YbAgSn (P-6m2): calculated and measured properties

Volume. Calculations give 23.78 Å³/atom with r²SCAN and 23.27 Å³/atom with r2SCAN+rVV10. In the lab it is 24.03 Å³/atom (diffraction).